First-principles data

## Ca3Mg2Al7, (100) film, about 14 Å thick (on the ordered crystal's own axes), with Cd for the outermost Al
DFT (r2SCAN) results
calculated band gap E_g: 0.00 eV

## rhombohedral V3Mn2Al2 (R-3m)
PBEsol+DMFT results
calculated band gap E_g: 0.00 eV

## orthorhombic Mg2Cu(010) slab (Fddd), film 4.5 angstroms in thickness
DFT-PBEsol results
E_surf: 1.05 J m⁻²

## cubic Ti6Rh7Al16 (Fm-3m), neutral antisite Rh on the Ti sublattice, 29-site supercell
hybrid DFT (HSE06) results
electronic DOS in a window of about ±0.4 eV centered on the Fermi energy: 0.304 states/eV per atom

## hexagonal BaAlBO3F2 (P63/m), neutral missing Al atom, 48-atom host supercell, chemical potentials taken from the elemental phases
DFT-PBEsol results
defect formation enthalpy ΔH_f: 12.55 eV

## brucite-type H2CoO2, 2D sheet, 2 layers thick
DFT (LDA) results
vacuum work function: 1.95 eV

## tetragonal MnHg7S8 (P-4m2), dopants on mutually distant sites
hybrid DFT (HSE06) results
calculated largest eigenvalue gap in the neighborhood of the Fermi level: 0.519 eV
calculated HOMO-LUMO gap: 0.519 eV
net spin magnetization integrated over the cell: 10 Bohr magnetons
highest spin moment of any atom: 4.441 Bohr magnetons

## Ti4CSb2, (001) film, about 14 Å thick (on the ordered crystal's own axes), with V for the outermost Ti
hybrid DFT (HSE06) results
net magnetic moment μ: 0.30 μB per atom

## tetragonal MgCd5Te6 (P-4m2), neutral missing Cd atom (site 2 of 3), 24-site supercell
DD-r2SCANH results
remark: doubtful: the moment doesn't fit the electron count, so bands are partly filled on this k-mesh
calculated largest eigenvalue gap in the neighborhood of the Fermi level: 1.432 eV
calculated HOMO-LUMO gap: 0.000 eV
net spin magnetization integrated over the cell: 1.25 Bohr magnetons
highest spin moment of any atom: 0.234 Bohr magnetons

## Na16Ba6N (Im-3m), neutral Ba interstitial, 46-atom cell, from the pure elements
hybrid DFT (HSE06) results
remark: doubtful: it includes the strain energy of another functional's geometry
defect formation enthalpy ΔH_f: 0.95 eV

## Cu2Pd4AuSn (Amm2)
mBEEF results
remark: doubtful: it includes the strain energy of another functional's geometry
formation enthalpy: -0.32 eV per atom

## monoclinic Al4N2PAs (Cm)
DFT-PBEsol results
electronic DOS in a window of about ±0.4 eV centered on the Fermi energy: 0.133 states/eV per atom

## tetragonal HfAgGe2(101) slab (P4/nmm), film 3.6 angstroms in thickness
DFT-PBEsol results
E_surf: 1.52 J m⁻²

## tetragonal Sc2CuGa2 (P4/mbm), neutral missing Sc atom, 30-atom host supercell, chemical potentials taken from the elemental phases
r2SCAN+SOC results
remark: doubtful: it includes the strain energy of another functional's geometry
defect formation enthalpy ΔH_f: 3.27 eV

## Sr6MgAg (I4/mmm), (100) surface, 11.4 Å film
DFT-PBEsol results
remark: doubtful
electronic DOS in a window of about ±0.2 eV centered on the Fermi energy: 1.073 states/eV per atom

## rhombohedral Li2MnTeO6 (R3), P substituting for O (site 2 of 2), 8.33% P doping
PBEsol+DMFT results
maximum dynamically screened moment of a d shell in the paramagnetic state: 3.219 Bohr magnetons
largest instantaneous d-shell moment m_inst: 3.433 Bohr magnetons

## orthorhombic As2S5 (diarsenic pentasulfide) (Fdd2), Se substituting for S (next to 2 As), 1 out of 30
hybrid DFT (HSE06) results
calculated largest eigenvalue gap in the neighborhood of the Fermi level: 3.057 eV
calculated HOMO-LUMO gap: 3.057 eV
measured: undoped As2S5 (amorphous): optical gap = 2.2 eV (optical absorption edge)

## Rb2AuCuTe2, (100) film, about 8 Å thick (on the ordered crystal's own axes)
hybrid DFT (HSE06) results
CBM depth below vacuum: 1.93 eV

## cubic TiRuFeGe(110) slab (F-43m), film 4.2 angstroms in thickness
DFT-PBEsol results
calculated band gap E_g: 0.00 eV

## hexagonal ZrCuSn (P63mc)
DFT (r2SCAN) results
electronic DOS in a window of about ±0.4 eV centered on the Fermi energy: 0.384 states/eV per atom

## orthorhombic MgZnO2 (Cmmm), F substituting for O (site 3 of 4), 1 out of 12
hybrid DFT (HSE06) results
calculated largest eigenvalue gap in the neighborhood of the Fermi level: 2.712 eV
calculated HOMO-LUMO gap: 0.000 eV
measured: MgZnO2 (alloy, P63mc): band gap = 4.5 eV (film)

## tetragonal Nb14WZn (P4/mmm), neutral H interstitial defect, 32-atom host supercell, chemical potentials taken from the elemental phases
PET-MAD-S 1.6 (machine-learned potential) results
defect formation enthalpy ΔH_f: -0.47 eV

## MgIn8, (001) film, about 10 Å thick, with Al for the outermost In
hybrid DFT (HSE06) results
calculated band gap E_g: 0.00 eV

## Y5Sc4In4 (I4/m), (101) surface, 8.8 Å film
hybrid DFT (HSE06) results
vacuum work function: 3.28 eV